Computed values

WGeSi (I4mm), arsenic incorporated on the germanium sublattice (As_Ge), 1 out of 9 | rev-vdW-DF2 | density of states within about 0.4 eV of the Fermi level 0.212 states/eV per atom
orthorhombic PtSi, (010) surface plane, 5.5 Å thick layer | LDA (remark: doubtful: it includes the strain energy of another functional's geometry) | surface energy 1.87 J/m2
LaNbO4 (I41/a), (001) surface, 8.8 Å film | GGA-PBE | ionization energy 6.90 eV
elpasolite Cs2AgInCl6, germanium incorporated on the indium sublattice (Ge_In), 1 out of 4 | mBJ (remark: doubtful) | net spin moment of the cell 0.981 μB
Cs3HBr2 (P-6m2), (11-20) surface plane, 9.8 Å thick layer | HSE06@PBE | computed band gap 3.42 eV
Mo2S2TeSe (P3m1), neutral Se vacancy (site 2 of 2), 36-atom cell, from the pure elements | MACE-MPA-0 (machine-learned potential) (remark: doubtful: it includes the strain energy of another functional's geometry) | formation energy 2.32 eV
MgScAlO4 (R3m) | GGA-PBE | computed band gap 4.37 eV
MoIr (P-6m2), (11-20) surface plane, 6.9 Å thick layer | SCAN (remark: doubtful: it includes the strain energy of another functional's geometry) | surface energy 3.22 J/m2
SnPtS2Se2 (Pm), arsenic incorporated on the selenium sublattice (As_Se) (next to 2 Pt and 1 Sn), 1 out of 8 | PBE+D3(BJ) | computed gap between filled and empty levels 0.000 eV
MnFePtNi (P4mm) | GGA-PBEsol | computed band gap 0.00 eV
rock-salt MgSe (Fm-3m), (001) surface plane, 13.6 Å thick layer | GGA-PBEsol | ionization energy 5.31 eV
SrGeMoO6 (P312), (11-20) surface plane, 10.3 Å thick layer | GGA-PBE | electron affinity 4.92 eV
Ba2NbTiO6 (P4/mmm), cesium incorporated on the barium sublattice (Cs_Ba), 1 out of 6 | GGA-PBEsol (remark: doubtful: it includes the strain energy of another functional's geometry) | substitution energy 2.82 eV
SnC (P63mc) | r²SCAN+D3(BJ) | computed widest gap near the Fermi level 1.075 eV | computed gap between filled and empty levels 1.075 eV
TaMoS4 (Cm), sheet, 2 layers | PBE+D3(BJ) | work function 5.94 eV
B2 CoFe, (110) surface plane, 9.9 Å thick layer | LDA | work function 4.95 eV
ScCu2 (I4/mmm), silver incorporated on the copper sublattice (Ag_Cu), 1 out of 18 | GGA-PBE | substitution energy 0.11 eV
MoRe (R-3m), (10-10) surface plane, 5.6 Å thick layer | PET-OMat-S (machine-learned potential) | surface energy 2.76 J/m2
NbCr2Ga (Ama2) | RPBE (remark: doubtful: it includes the strain energy of another functional's geometry) | formation energy 0.03 eV/atom
LaNiSi (I4_1md), (110) surface plane, 4.4 Å thick layer | GGA-PBEsol | work function 2.97 eV
2H-SiC (P63mc), (10-10) surface, 5.4 Å film, hydrogen-capped | HSE06@PBE | ionization energy 5.67 eV
LiCd (P4/mmm) | rSCAN | computed band gap 0.00 eV
IrCo2Ni (P3m1), lithium incorporated on the nickel sublattice (Li_Ni), with 25% lithium | GGA-PBE | density of states within about 0.4 eV of the Fermi level 1.123 states/eV per atom | spin polarisation near the Fermi level -27.99 % | net spin moment of the cell 15.58 μB | largest spin moment on one atom 1.719 μB
LiMg6MnO8 (P4/mmm), chlorine incorporated on the oxygen sublattice (Cl_O) (next to 6 Mg), 1 out of 16 | GGA-PBEsol | lattice constant a 4.275 Å | lattice constant c 8.566 Å | mean distance from the doped site to its 6 nearest neighbours 2.325 Å | change in volume per atom 5.901 %
α-CuInSe2, (110) surface plane, 4.2 Å thick layer | GGA-PBEsol | ionization energy 5.35 eV; vs measured: CuInSe2 (I-42d): ionisation energy 5.65 eV (single crystal, (011) face, photoelectron spectroscopy)
Ti2ZrCN2 (I4/mmm), (110) surface plane, 6.6 Å thick layer | GGA-PBEsol | density of states within about 0.2 eV of the Fermi level 0.284 states/eV per atom
Nb | GGA-PBEsol | density of states within about 0.2 eV of the Fermi level 1.482 states/eV per atom | mean Fermi velocity 5.728 10⁵ m/s
LaVN2F2 (Imma) | GGA-PBE | mean electron effective mass 1.80 m_e
TiNbAl6 (C2/m), neutral aluminum vacancy defect (Vac_Al) (next to 8 Al, 2 Nb and 2 Ti), 24-atom supercell, referenced to the pure elements | LDA | formation energy 2.58 eV
α-SnS (Pnma), (010) surface, 8.0 Å film | LAK | electron affinity 3.81 eV; vs measured: SnS (Pnma): electron affinity 3.65 eV (single crystal, 300 K, XPS and IPES)
Sr2NCl (R-3m), carbon incorporated on the nitrogen sublattice (C_N), 1 out of 7 | MACE-MPA-0 (machine-learned potential) | substitution energy 3.01 eV
zinc-blende AlP | LAK | volume 20.8 Å³/atom